Simulation summary

Crystal; Symmetry; Case; Method; Calculated smallest direct gap [eV]; experiment
GaInS₃; C2/m, #12; +2% equibiaxial strain in (100); PBE0@PBE; 2.134; unstrained GaInS3 (P61): band gap 2.73 eV (imaging spectroscopic ellipsometry)
BaCaO₆Ti₂; P4/mmm, #123; -; GW (G0W0@PBE); 3.647; -
Mo₂SSe₃; P3m1, #156; -1.5% equibiaxial strain in (0001); GW (G0W0@PBE); 1.840; -
GeSi₃; P4̄m2, #115; ε_biax = +2% in the (100) plane, all other strains zero; HSE06@PBE; 1.126; -
wurtzite BeTe; P63mc; +1.5% biaxial strain in the (0001) plane, other dimensions held; HSEsol; 3.275; unstrained BeTe (zinc blende, F-43m): smallest direct gap 4.1 eV (300 K, optical reflection)
AlLuO₇Zr₂; Imma, #74; -; r²SCAN0; 3.657; -
GeO₈Ti₃; C222, #21; -; GFN1-xTB (tight binding); 1.956; -
HgMgS₂; P4̄m2, #115; -; HSE06@PBE; 2.123; -
Ge₂S₅Sb₂; -; ultrathin sheet; LDA; 0.591; -
Li₂O; Fm3̄m, #225; under 16 GPa; GW (G0W0@LDA); 9.532; -
MgZn3O4; Pm; at 8 GPa; HSE06@PBE; 3.172; Mg0.25Zn0.75O (alloy, wurtzite, P63mc): band gap 3.8 eV (film, 300 K, optical absorption)
BiSbSc₂Se₄Te₂; -; ultrathin sheet, biaxial in-plane strain ε = +2%; HSE06; 1.902; -
In₃NaP₄Sr; P4̄3m, #215; -; GW (G0W0@PBE); 0.738; -
MoTe₂; -; ultrathin sheet, biaxial in-plane strain ε = +2%; LDA; 1.075; -
defect chalcopyrite CdGa₂S₄; -; -; PBE+D3; 2.262; smallest direct gap 3.44 eV (optical absorption)
AlP; F-43m; on the lattice of AlAs; GW (G0W0@PBE); 3.237; unstrained AlP (F-43m): smallest direct gap 3.62 eV
AlGaMgO₄; Imma, #74; -1.5% equibiaxial strain in (001); PBEsol; 4.064; -
HfO₆SiZn₂; R3, #146; under 4 GPa; r²SCAN; 4.309; -
γ-AgI; -; -3% equibiaxial strain in (001); HSE06; 2.456; unstrained AgI (zincblende, F-43m): band gap 2.8 eV
Ti2N2O; Cmc21; -; HSE06; 3.328; -
Al₃As₂Sb; P3m1, #156; -; PBE+D3; 0.706; -
cubic BaO₃Ti; -; -; GW (G0W0@PBE); 3.090; band gap 3.41 eV (thermal gap from high-temperature equilibrium conductivity (above 600 C), conductivity minimum vs PO2)
In2SiGeO7; Cm; -0.8% uniaxial strain along [001]; PBEsol; 2.474; -
NaInBr4; P3m1; -1.5% uniaxial strain along [11-20], other dimensions held; HSE06; 0.512; -
B1 CsF; -; under 4 GPa; HSE06@PBE; 7.479; -
CdN₂Ti; R3̄m, #166; +0.8% equibiaxial strain in (0001); PBEsol; 1.112; -
Cd₂O₆SiSn; R3, #146; -; HSE06@PBE; 3.325; -
AlLa₃O₆; Pm, #6; -; PBE0@PBE; 5.662; -
GeO₈Si₃; P2/m, #10; -; PBE0@PBE; 6.815; -
Bi₂Sb₄Te₉; -; ultrathin sheet; HSE06@PBE; 1.329; -
Mo₄SeTe₇; P3m1, #156; -; GLLB-SC; 0.802; -
HfO2; P42/nmc; -1% uniaxial strain along [001]; LDA; 4.428; unstrained HfO2 (phase not stated): smallest direct gap 5.9 eV